Computed values

PBEsol run on Y2Co2Zn in Immm, No. 71, Pt on the Co site (PtCo), 1-in-12 replacement (remark: doubtful: it relaxed to a cell whose proportions differ from the given one's by over 8%) finished: density of states within about 0.4 eV of the Fermi level = 0.792 states/eV per atom, spin polarisation near the Fermi level = -2.85 %, net spin moment of the cell = 0.725 μB, largest spin moment on one atom = 0.394 μB
r2SCAN run on Ni3In in Pm-3m, No. 221, Au on the Ni site (AuNi), 1-in-24 replacement finished: density of states within about 0.4 eV of the Fermi level = 0.749 states/eV per atom, spin polarisation near the Fermi level = -48.72 %, net spin moment of the cell = 6.241 μB, largest spin moment on one atom = 0.412 μB
r2SCAN+SOC run on YAuIn in P31m, No. 157, neutral vacancy on the Y sublattice (VY), cell size N_atoms = 27 finished: density of states within about 0.4 eV of the Fermi level = 0.462 states/eV per atom
rev-vdW-DF2 run on ordered NbMoS1.5Se2.5 in Cm, No. 8, P on the Se site (PSe) (site 1 of 5), 1-in-15 replacement finished: density of states within about 0.4 eV of the Fermi level = 0.457 states/eV per atom
OFR2 run on cubic dititanium carbide finished: density of states within about 0.4 eV of the Fermi level = 0.529 states/eV per atom
r2SCAN-L run on Hf2VPtN in P4/mmm, No. 123 finished: density of states within about 0.4 eV of the Fermi level = 0.721 states/eV per atom
HSE06+D3(BJ) run on niobium(IV) selenide in Cm, No. 8, Sb on the Se site (SbSe) (site 2 of 2), 1-in-24 replacement (remark: doubtful: the cells may differ in a second way, such as a distortion that only some of them made, so their differences needn't come from the stated change) finished: density of states within about 0.4 eV of the Fermi level = 0.400 states/eV per atom
PBEsol run on Mg11YCu in C2/m, No. 12, Li on the Mg site (LiMg) (next to 1 Cu, 9 Mg and 2 Y), with 2.27% lithium (remark: doubtful) finished: density of states within about 0.4 eV of the Fermi level = 0.503 states/eV per atom
r2SCAN run on Mg5Si3 in I4/mcm, No. 140, Pb on the Si site (PbSi) (5-fold site), with 4.17% lead finished: density of states within about 0.4 eV of the Fermi level = 0.308 states/eV per atom
r2SCAN+rVV10 run on Y4PtCu3 in Pmm2, No. 25 finished: density of states within about 0.4 eV of the Fermi level = 0.703 states/eV per atom
PBEsol run on ScRh4Ga3 in Pmmm, No. 47, neutral C interstitial defect (C_i), cell size N_atoms = 32 finished: density of states within about 0.4 eV of the Fermi level = 0.332 states/eV per atom
LDA run on MgScZr in P4/nmm, No. 129 finished: density of states within about 0.4 eV of the Fermi level = 1.010 states/eV per atom
r2SCAN run on TaFe2Sn in Fm-3m, neutral Fe vacancy, 32-atom cell (remark: not the ground state) finished: density of states within about 0.4 eV of the Fermi level = 0.849 states/eV per atom, spin polarisation near the Fermi level = -59.33 %, net spin moment of the cell = 24.25 μB, largest spin moment on one atom = 2.328 μB
OFR2 run on Au3Sb2 in R-3m, Pb substituting for Sb, 1 in 14 finished: density of states within about 0.4 eV of the Fermi level = 0.440 states/eV per atom
r2SCAN+SOC run on TiTaW14 in Cmmm, No. 65, neutral He interstitial defect (He_i), cell size N_atoms = 32 finished: density of states within about 0.4 eV of the Fermi level = 0.353 states/eV per atom
r2SCAN+SOC run on CoPd2Se4 in C2/m finished: density of states within about 0.4 eV of the Fermi level = 0.557 states/eV per atom, energy of mixing from Pd3Se4 and Co3Se4 in the C2/m structure = 42.60 meV/atom
r2SCAN run on ordered Ta0.125Nb0.875As0.125P0.875 in P2, No. 3, neutral As on the P site (AsP) (site 3 of 5), cell size N_atoms = 32 finished: density of states within about 0.4 eV of the Fermi level = 0.223 states/eV per atom
r2SCAN run on AgCuZnGeTe4 in I-4, No. 82, Cd on the Ag site (CdAg), with 20% cadmium finished: density of states within about 0.4 eV of the Fermi level = 0.179 states/eV per atom
PBEsol run on HfNi3Ge2 in P63/mmc, No. 194, neutral Hf on the Ni site (HfNi) (14-fold site), cell size N_atoms = 36 finished: density of states within about 0.4 eV of the Fermi level = 0.591 states/eV per atom
r2SCAN+SOC run on Y2TaPt9 in P4/mmm, No. 123 finished: density of states within about 0.4 eV of the Fermi level = 0.377 states/eV per atom
optB88-vdW run on PtCu3 in Pm-3m, No. 221, Cd on the Cu site (CdCu), 1-in-24 replacement finished: density of states within about 0.4 eV of the Fermi level = 0.457 states/eV per atom
TPSS run on Ti6ZnTe2 in P-62m, No. 189, neutral vacancy on the Ti sublattice (VTi) (11-fold site), cell size N_atoms = 27 finished: density of states within about 0.4 eV of the Fermi level = 0.860 states/eV per atom
PBEsol run on Zr4CoNi3 in Pmm2, No. 25, W on the Zr site (WZr) (next to 4 Co and 3 Ni), 1-in-16 replacement finished: density of states within about 0.4 eV of the Fermi level = 0.773 states/eV per atom
HSE06 run on U3ReO12 in Im-3m, No. 229 (remark: doubtful) finished: density of states within about 0.4 eV of the Fermi level = 0.214 states/eV per atom, spin polarisation near the Fermi level = 84.59 %
BEEF-vdW run on Sc4RhPt2Pd in R-3m, No. 166, Al on the Pt site (AlPt), 1-in-8 replacement finished: density of states within about 0.4 eV of the Fermi level = 0.649 states/eV per atom
r2SCAN run on ScZr3N in Pm-3m, No. 221, neutral vacancy on the Sc sublattice (VSc), cell size N_atoms = 35 finished: density of states within about 0.4 eV of the Fermi level = 0.828 states/eV per atom
r2SCAN-L run on Sc3Rh2In3 in P-62m, Sn substituting for In, 1 in 9 finished: density of states within about 0.4 eV of the Fermi level = 0.610 states/eV per atom
WC run on Ca2Ag in P-62m, No. 189 finished: density of states within about 0.4 eV of the Fermi level = 0.738 states/eV per atom
PBEsol run on La2Pd3AuP4 in C222, No. 21, As on the P site (AsP) (site 2 of 3), 1-in-12 replacement finished: density of states within about 0.4 eV of the Fermi level = 0.344 states/eV per atom
HSE06 run on CsCo2Se2 in I4/mmm, No. 139 finished: density of states within about 0.4 eV of the Fermi level = 0.157 states/eV per atom, spin polarisation near the Fermi level = -99.95 %, largest spin moment on one atom = 2.361 μB [observed: ordered moment = 0.772 μB (single crystal, for Co, 10 K, single-crystal neutron diffraction)]
HSE06 run on ScRh2CoC in P4/mmm, No. 123, Ir on the Rh site (IrRh), 1-in-12 replacement finished: density of states within about 0.4 eV of the Fermi level = 0.170 states/eV per atom
OFR2 run on 1T-TiTe2 in P-3m1, In substituting for Ti, 1 in 9 finished: density of states within about 0.4 eV of the Fermi level = 0.482 states/eV per atom